Task: estimate the GGA-PBE result for KMnS2 (I-42d).
Answer: volume 24.3 Å³/atom

Q: What does r²SCAN give for Ti9N (C2/m)?
A: The formation energy is -0.40 eV/atom.

Q: What does r²SCAN give for Cs2NiO3 (Cmcm)?
A: The magnetic moment is 0.00 μB/atom.

Q: What does r²SCAN give for CsH (P63/mmc)?
A: The formation energy is -0.22 eV/atom.
In experiments on CsH (Fm-3m), the formation enthalpy is -54.19 kJ/mol, or -0.2808 eV/atom (powder, 298.15 K, National Bureau of Standards evaluation of thermochemical measurements).